Simulation summary

crystal  symmetry  system  method  calculated smallest direct gap [eV]  lab value
YGaAl₂O₆ (yttrium gallium aluminum oxide)  R32  -  PBE  2.578  -
lead hafnium oxide  P4mm  -  HSEsol  3.637  PbHfO3 (perovskite, Pbam): band gap = 3.4 eV (optical measurement)
stishovite (silicon(IV) oxide)  P4₂/mnm  at 4 GPa  PBE  5.640  SiO2 (P42/mnm) at ambient pressure: optical gap = 8.75 eV (single crystal, 290 K, optical absorption threshold)
LiNaO  P4/nmm  -0.8% biaxial strain in the (001) plane  GW (G0W0@LDA)  6.035  -
Ca₄AsI₅  I4/mmm  -  PBE0@PBE  3.584  -
wurtzite cadmium(II) selenide  P6₃mc  -  HSEsol  1.604  band gap = 1.74 eV (α, 298 K)
ordered Zr₁.₅Hf₁.₅N₄  R3̄m  -  BLYP  1.029  -
In3Ga2AlP6  C222  -  HSE06+D3(BJ)-ATM  2.075  -